* tetragonal In$_8$P$_7$Sb in P$\bar{4}$m2: DFT (PBEsol) computed E$_{gap}$ 0.25 eV
* tetragonal AgPdTi$_8$Zn$_2$ in I4/mmm, +1% [001] uniaxial strain: DFT (r2SCAN) mean transverse strain ε$_{trans}$ -0.413 %
* TiSnTaS6 in R3, +1.6% biaxial strain in the (0001) plane, other dimensions held: HSE06+D3(BJ) computed E$_{gap}$ 0.00 eV
* tetragonal Al$_2$MnPt$_4$V in P4mm, +1.5% [100]/[001] shear strain: DFT (PBEsol) magnetic moment per atom 0.00 μB/atom
* monoclinic CoMnNi$_2$Pd$_2$ in P2/m, +0.75% [010] uniaxial strain: DFT (PBEsol) mean atomic volume 12.3 Å3/atom
* tetragonal GeORb in I4/mmm, at 1 gigapascals: hybrid DFT (HSE06) N(E) within ~0.2 eV of E$_F$ 0.138 states/eV per atom
* RbTlZn2Bi2 in P-3m1: PET-OMat-S (machine-learned potential) bulk modulus 21 GPa
* monoclinic Si$_8$TaW$_3$ in C2/m, +1.2% [001]/[010] shear strain: DFT (r2SCAN) mean distance to the closest neighbouring atom 2.614 angstrom, d$_{min}$(Ta–first shell) 2.630 angstrom, maximum first-shell Ta–neighbour separation r$_{max}$ 2.653 angstrom
* rhombohedral GeS$_8$Sc$_4$Sn in R3m: PET-MAD-S 1.6 (machine-learned potential) C$_{44}$ 11.16 GPa, Poisson's ratio ν$_H$ in the Hill approximation 0.366, polycrystalline P-wave velocity 5.199 km/s, polycrystalline transverse sound velocity 2.393 km/s, Debye temperature from elastic constants 281.3 K
* C2H5Cl in P21/c, at 3 GPa: HSE06+D3(BJ) mean atomic volume 8.5 Å3/atom [measured: C2H5Cl (P21/c) at ambient pressure: volume = 11.05 Å³/atom (120 K, diffraction)]
* LuSc2InN4 in P2/m: DFT-LDA computed lowest direct bandgap 0.600 eV
* BaAgSb in P-6m2: PBEsol+D3(BJ) ΔH$_f$ -0.77 eV per atom